Calculated properties

[DFT (PBEsol)] Cd6Se2TeS3 [P1, No. 1]: average volume per atom = 27 A^3/atom
[BEEF-vdW] AgCu8 [I4/mmm, No. 139]: average volume per atom = 13 A^3/atom
[HSE06 hybrid DFT] Rb2LuGaBrCl5 [P1, No. 1]: average volume per atom = 33 A^3/atom
[PET-MAD-S 1.6 (machine-learned potential)] VIr2Zn [P4/mmm], at 4 GPa: average volume per atom = 13 A^3/atom
[SOGGA] La2Zn3Hg3Si2 [C2]: average volume per atom = 20 A^3/atom
[r²SCAN+D3(BJ)] Ga4AlAs5 [Imm2, No. 44]: average volume per atom = 22 A^3/atom
[rev-vdW-DF2] 2H-barium nickelate [P63/mmc, No. 194], biaxially strained by +2% in the (0001) plane: average volume per atom = 14 A^3/atom [experiment: unstrained BaNiO3 (P63/mmc): volume = 13.20 Å³/atom (diffraction)]
[r2SCAN meta-GGA] Ti2Ni [I4/mmm, No. 139], biaxially strained by +2.4% in the (001) plane: average volume per atom = 15 A^3/atom [experiment: unstrained Ti2Ni (Fd-3m): volume = 14.94 Å³/atom (diffraction)]
[PET-OMAD-S (machine-learned potential)] GaAl5N5Sb [R3]: average volume per atom = 13 A^3/atom
[HSE06 hybrid DFT] Mg2Y2LuIn [P-3m1, No. 164]: average volume per atom = 26 A^3/atom
[optB88-vdW] ilmenite lithium niobate, biaxially strained by -2% in the (11-20) plane: average volume per atom = 11 A^3/atom [experiment: unstrained LiNbO3 (R-3): volume = 11.26 Å³/atom (diffraction)]
[PET-OMat-S (machine-learned potential)] Ta4NiCo [I422, No. 97]: average volume per atom = 16 A^3/atom
[optB86b-vdW] eta-Mn3N2 [I4/mmm]: average volume per atom = 9 A^3/atom
[DFT-LDA] BaPb3Sb2O [I4mm, No. 107]: average volume per atom = 28 A^3/atom
[DFT (PBEsol)] Sr3CaRh6Zn2 [R3m, No. 160]: average volume per atom = 18 A^3/atom
[PBEsol+D3] trigonal selenium [P3121, No. 152], biaxially strained by -0.8% in the (11-20) plane (remark: doubtful: it relaxed to a cell whose proportions differ from the given one's by over 8%): average volume per atom = 23 A^3/atom [experiment: unstrained Se (P3221): volume = 27.10 Å³/atom (diffraction)]
[r²SCAN+D4] Na2CuBi [Cmcm, No. 63]: average volume per atom = 25 A^3/atom
[DFT-LDA] ZrTiAu [I4mm, No. 107]: average volume per atom = 18 A^3/atom
[PET-OMAD-S (machine-learned potential)] L12 TiAl3 [Pm-3m], -0.5% uniaxial strain along [110]: average volume per atom = 15 A^3/atom
[WC] Ca3Ag2Ga [Cmmm, No. 65]: average volume per atom = 24 A^3/atom
[MACE-MPA-0 (machine-learned potential)] Ga5P3As2 [Cm, No. 8], P = 1 GPa: average volume per atom = 22 A^3/atom
[r²SCAN+SOC] MgInZr8Cu2 [I4/mmm, No. 139]: average volume per atom = 21 A^3/atom
[PET-OMat-S (machine-learned potential)] α-Sn [Fd-3m], +0.8% uniaxial strain along [001]: average volume per atom = 37 A^3/atom [experiment: unstrained Sn (Fd-3m): volume = 34.19 Å³/atom (diffraction)]
[r²SCANh] Ag2CdSiSSe3 [Cm, No. 8]: average volume per atom = 25 A^3/atom